Calculated properties

HSE06 gives the (1 0 0) surface of CuAsSe (space group Pnma) (11.6 Å slab) (remark: doubtful) a theoretical band gap of 0.30 eV.
vdW-DF3-opt2 gives the (1 1 0) surface of zircon-type ScVO4 (12.0 Å slab) (remark: doubtful: it includes the strain energy of another functional's geometry) a surface energy of 0.94 J/m².
rVV10 gives Mo3VSe8 (molybdenum vanadium selenide) (space group P-6m2) a density of states within about 0.4 eV of the Fermi level of 0.175 states/eV per atom, a spin polarisation near the Fermi level of -25.32 % and a largest spin moment on one atom of 0.925 μB.
mBEEF predicts that the (1 1 0) surface of WAl intermetallic (space group Fd-3m) (8.8 Å slab) has a density of states within about 0.2 eV of the Fermi level of 0.573 states/eV per atom.
HISS gives the (0 1 0) surface of AlSb (aluminum antimonide) (space group Cm) (9.6 Å slab) a work function of 4.49 eV. Experiment gives AlSb (zincblende, F-43m) a work function of 4.86 eV.
r2SCAN gives In_Ge in chalcopyrite MgGeAs2 (1/8 substitution) a substitution energy of 0.35 eV.
vdW-DF-cx gives Zr4CN (space group F222) a density of states within about 0.4 eV of the Fermi level of 0.600 states/eV per atom.
MS-PBEl predicts that TiNb10 intermetallic (space group C2/m) has a density of states within about 0.4 eV of the Fermi level of 1.452 states/eV per atom.
r2SCAN predicts that the (1 1 0) surface of NbIr5Ga4 intermetallic (space group P4/mmm) (4.2 Å slab) has a surface energy of 2.11 J/m².
PBEsol predicts that Ag_Mn in MgMnHfSe4 (magnesium manganese hafnium selenide) (space group Imma) (1/4 substitution) (remark: doubtful: the moment doesn't fit the electron count, so bands are partly filled on this k-mesh) has a density of states within about 0.4 eV of the Fermi level of 0.208 states/eV per atom, a spin polarisation near the Fermi level of 6.11 %, a net spin moment of the cell of 5.533 μB and a largest spin moment on one atom of 4.213 μB.
PET-OMat-S (machine-learned potential) gives the (10-10) surface of Fe5Sn (space group P-3m1) (14.2 Å film) a surface energy of 1.98 J/m².
r2SCAN gives a neutral O vacancy (next to 2 Ti and 1 V) in TiVO4 (space group Pmc21) (24-atom cell) a net spin moment of the cell of 4 μB and a largest spin moment on one atom of 1.218 μB.
PBEsol predicts that the (010) surface of Ru2Co3Ni2 (space group Cm) (8.9 Å film) (remark: doubtful) has a work function of 4.97 eV.
r2SCAN gives Se_O in Ba2YAuO6 (barium yttrium gold oxide) (space group Fm-3m) (1/24 substitution) a theoretical widest gap near the Fermi level of 1.179 eV and a theoretical gap between filled and empty levels of 1.179 eV.
r2SCAN+D3(BJ) gives BiSeI (space group P2_1/m) a volume of 36.1 Å³ per atom. Measurements on BiSeI (Pnma) find a volume of 32.34 Å³/atom (293 K, diffraction).
r2SCAN predicts that LiSr4TaNb2O12 (space group I4/mmm) (remark: doubtful: the cell and its end members may not have kept one structure) has an energy of mixing from LiSr4Ta3O12 and LiSr4Nb3O12 in the Im-3m structure of -0.282 meV/atom.
PET-MAD-S 1.6 (machine-learned potential) predicts that Ta7V6 intermetallic (space group R-3m) has a bulk modulus of 163 GPa.
PBEsol gives Mo_Ge in GeBi4Te7 (space group P-3m1) (1/4 substitution) (remark: doubtful: it includes the strain energy of another functional's geometry) a substitution energy of 2.08 eV.
PBEsol gives BaPt4In6 intermetallic (space group I-42m) a volume of 22.5 Å³ per atom.
HISS predicts that Ti_In in thortveitite-type In2Si2O7 (1/8 substitution) (remark: doubtful) has a theoretical widest gap near the Fermi level of 3.744 eV.
SOGGA predicts that the (0 1 0) surface of MnZnF4 (manganese zinc fluoride) (space group P2_1/c) (7.2 Å slab) (remark: not the ground state; doubtful: it includes the strain energy of another functional's geometry) has a surface energy of 0.50 J/m².
HSE12s gives a neutral As-on-Al antisite (site 1 of 7) in Al7P3As4 (space group R3m) (42-atom cell) a theoretical widest gap near the Fermi level of 0.809 eV and a theoretical gap between filled and empty levels of 0.497 eV.
HSE06 gives Ba2SiSe4 (space group P2_1/m) a lattice constant a of 6.999 Å, a lattice constant b of 7.075 Å and a lattice constant c of 9.223 Å. As measured, it has a = 9.18, b = 7.03, c = 6.87 Å (on the paper's own axes).
r2SCAN gives the (11-20) surface of Cs2Rb2HgBi2 intermetallic (space group R-3m) (6.4 Å slab) an ionization potential of 1.98 eV.